{"compound": "Ba₂MgIrO₆", "space_group": "No. 225", "method": "r²SCAN", "dω/dP of the highest-frequency Γ-point mode [cm⁻¹ per GPa]": 6.11, "Grüneisen parameter γ of the highest Γ-point mode": 1.10, "dω/dP of the highest Raman-active mode [cm⁻¹ per GPa]": 6.11, "smallest zone-centre mode Grüneisen parameter γ_i (ω > 50 cm⁻¹)": 0.70, "bulk modulus from hydrostatic compression [GPa]": 134, "maximum phonon frequency ω_max at the Gamma point (no NAC) [1/cm]": 744}
{"compound": "ThNi₂Si₂", "space_group": "No. 139", "method": "r²SCAN", "dω/dP of the highest-frequency Γ-point mode [cm⁻¹ per GPa]": 5.66, "Grüneisen parameter γ of the highest Γ-point mode": 2.53, "dω/dP of the highest Raman-active mode [cm⁻¹ per GPa]": 5.66, "smallest zone-centre mode Grüneisen parameter γ_i (ω > 50 cm⁻¹)": 1.47, "bulk modulus from hydrostatic compression [GPa]": 159, "maximum phonon frequency ω_max at the Gamma point (no NAC) [1/cm]": 357}
{"compound": "Ir4BeSi2", "space_group": "Pnma", "method": "r²SCAN", "dω/dP of the highest-frequency Γ-point mode [cm⁻¹ per GPa]": 2.82, "Grüneisen parameter γ of the highest Γ-point mode": 1.63, "dω/dP of the highest Raman-active mode [cm⁻¹ per GPa]": 3.14, "smallest zone-centre mode Grüneisen parameter γ_i (ω > 50 cm⁻¹)": 0.68, "bulk modulus from hydrostatic compression [GPa]": 266, "maximum phonon frequency ω_max at the Gamma point (no NAC) [1/cm]": 463}
{"compound": "BeSnSb2", "space_group": "I-42d", "method": "r2SCAN+rVV10", "dω/dP of the highest-frequency Γ-point mode [cm⁻¹ per GPa]": 15.75, "Grüneisen parameter γ of the highest Γ-point mode": 1.72, "dω/dP of the highest Raman-active mode [cm⁻¹ per GPa]": 15.75, "smallest zone-centre mode Grüneisen parameter γ_i (ω > 50 cm⁻¹)": -1.39, "bulk modulus from hydrostatic compression [GPa]": 54, "maximum phonon frequency ω_max at the Gamma point (no NAC) [1/cm]": 492}
{"compound": "Ir₈Pt₈BeSi₇", "space_group": "No. 216", "method": "r²SCAN", "dω/dP of the highest-frequency Γ-point mode [cm⁻¹ per GPa]": 3.85, "Grüneisen parameter γ of the highest Γ-point mode": 2.11, "dω/dP of the highest Raman-active mode [cm⁻¹ per GPa]": 3.85, "smallest zone-centre mode Grüneisen parameter γ_i (ω > 50 cm⁻¹)": 1.13, "bulk modulus from hydrostatic compression [GPa]": 253, "maximum phonon frequency ω_max at the Gamma point (no NAC) [1/cm]": 463}
{"compound": "FeGe", "space_group": "No. 62", "observed": "FeGe (cubic B20, P213): highest zone-centre phonon 290 cm⁻¹ (single crystal, far-infrared reflectivity)", "method": "r²SCAN", "dω/dP of the highest-frequency Γ-point mode [cm⁻¹ per GPa]": 4.19, "Grüneisen parameter γ of the highest Γ-point mode": 1.82, "dω/dP of the highest Raman-active mode [cm⁻¹ per GPa]": 4.19, "smallest zone-centre mode Grüneisen parameter γ_i (ω > 50 cm⁻¹)": 0.49, "bulk modulus from hydrostatic compression [GPa]": 129, "maximum phonon frequency ω_max at the Gamma point (no NAC) [1/cm]": 298}
{"compound": "V₂Mn₃Ge₃", "space_group": "No. 193", "method": "r²SCAN", "dω/dP of the highest-frequency Γ-point mode [cm⁻¹ per GPa]": 5.55, "Grüneisen parameter γ of the highest Γ-point mode": 1.95, "dω/dP of the highest Raman-active mode [cm⁻¹ per GPa]": 4.44, "smallest zone-centre mode Grüneisen parameter γ_i (ω > 50 cm⁻¹)": 1.29, "bulk modulus from hydrostatic compression [GPa]": 120, "maximum phonon frequency ω_max at the Gamma point (no NAC) [1/cm]": 343}
{"compound": "Ru2AlGe2", "space_group": "P-4c2", "method": "r2SCAN+rVV10", "dω/dP of the highest-frequency Γ-point mode [cm⁻¹ per GPa]": 5.30, "Grüneisen parameter γ of the highest Γ-point mode": 2.10, "dω/dP of the highest Raman-active mode [cm⁻¹ per GPa]": 5.30, "smallest zone-centre mode Grüneisen parameter γ_i (ω > 50 cm⁻¹)": 0.44, "bulk modulus from hydrostatic compression [GPa]": 170, "maximum phonon frequency ω_max at the Gamma point (no NAC) [1/cm]": 429}
{"compound": "ordered W₀.₅Mo₀.₅O₂", "space_group": "No. 65", "method": "r2SCAN+U", "dω/dP of the highest-frequency Γ-point mode [cm⁻¹ per GPa]": 3.80, "Grüneisen parameter γ of the highest Γ-point mode": 1.13, "dω/dP of the highest Raman-active mode [cm⁻¹ per GPa]": 3.80, "smallest zone-centre mode Grüneisen parameter γ_i (ω > 50 cm⁻¹)": -4.25, "bulk modulus from hydrostatic compression [GPa]": 229, "maximum phonon frequency ω_max at the Gamma point (no NAC) [1/cm]": 772}
{"compound": "Ni₃Ge₂", "space_group": "No. 62", "method": "r²SCAN", "dω/dP of the highest-frequency Γ-point mode [cm⁻¹ per GPa]": 3.62, "Grüneisen parameter γ of the highest Γ-point mode": 1.81, "dω/dP of the highest Raman-active mode [cm⁻¹ per GPa]": 3.62, "smallest zone-centre mode Grüneisen parameter γ_i (ω > 50 cm⁻¹)": 1.19, "bulk modulus from hydrostatic compression [GPa]": 172, "maximum phonon frequency ω_max at the Gamma point (no NAC) [1/cm]": 344}
{"compound": "TiRhPt₆BeSi", "space_group": "No. 107", "method": "r²SCAN", "dω/dP of the highest-frequency Γ-point mode [cm⁻¹ per GPa]": 4.19, "Grüneisen parameter γ of the highest Γ-point mode": 2.11, "dω/dP of the highest Raman-active mode [cm⁻¹ per GPa]": 4.19, "smallest zone-centre mode Grüneisen parameter γ_i (ω > 50 cm⁻¹)": 1.64, "bulk modulus from hydrostatic compression [GPa]": 233, "maximum phonon frequency ω_max at the Gamma point (no NAC) [1/cm]": 463}
{"compound": "Cu₃Ge₂", "space_group": "No. 62", "method": "r²SCAN", "dω/dP of the highest-frequency Γ-point mode [cm⁻¹ per GPa]": 4.33, "Grüneisen parameter γ of the highest Γ-point mode": 2.04, "dω/dP of the highest Raman-active mode [cm⁻¹ per GPa]": 4.33, "smallest zone-centre mode Grüneisen parameter γ_i (ω > 50 cm⁻¹)": 1.12, "bulk modulus from hydrostatic compression [GPa]": 116, "maximum phonon frequency ω_max at the Gamma point (no NAC) [1/cm]": 246}
{"compound": "CaBeGe", "space_group": "P63/mmc", "method": "r²SCAN", "dω/dP of the highest-frequency Γ-point mode [cm⁻¹ per GPa]": 10.83, "Grüneisen parameter γ of the highest Γ-point mode": 1.45, "dω/dP of the highest Raman-active mode [cm⁻¹ per GPa]": 10.16, "smallest zone-centre mode Grüneisen parameter γ_i (ω > 50 cm⁻¹)": 0.45, "bulk modulus from hydrostatic compression [GPa]": 62, "maximum phonon frequency ω_max at the Gamma point (no NAC) [1/cm]": 463}
{"compound": "Rh₅SnSi₂", "space_group": "No. 140", "method": "GGA-PBEsol", "dω/dP of the highest-frequency Γ-point mode [cm⁻¹ per GPa]": 1.33, "Grüneisen parameter γ of the highest Γ-point mode": 0.60, "dω/dP of the highest Raman-active mode [cm⁻¹ per GPa]": 1.33, "smallest zone-centre mode Grüneisen parameter γ_i (ω > 50 cm⁻¹)": -2.87, "bulk modulus from hydrostatic compression [GPa]": 195, "maximum phonon frequency ω_max at the Gamma point (no NAC) [1/cm]": 434}
{"compound": "Tm15H4O15F11", "space_group": "P3m1", "method": "r²SCAN", "dω/dP of the highest-frequency Γ-point mode [cm⁻¹ per GPa]": 24.87, "Grüneisen parameter γ of the highest Γ-point mode": 2.54, "pressure coefficient of the highest-frequency Raman-active mode [cm⁻¹ per GPa]": 24.87, "smallest zone-centre mode Grüneisen parameter γ_i (ω > 50 cm⁻¹)": 0.42, "bulk modulus from hydrostatic compression [GPa]": 123, "maximum phonon frequency ω_max at the Gamma point (no NAC) [1/cm]": 1199}
{"compound": "TiRu₄BeSi₂", "space_group": "No. 141", "method": "r²SCAN", "dω/dP of the highest-frequency Γ-point mode [cm⁻¹ per GPa]": 3.21, "Grüneisen parameter γ of the highest Γ-point mode": 2.05, "dω/dP of the highest Raman-active mode [cm⁻¹ per GPa]": 2.84, "smallest zone-centre mode Grüneisen parameter γ_i (ω > 50 cm⁻¹)": 1.36, "bulk modulus from hydrostatic compression [GPa]": 265, "maximum phonon frequency ω_max at the Gamma point (no NAC) [1/cm]": 414}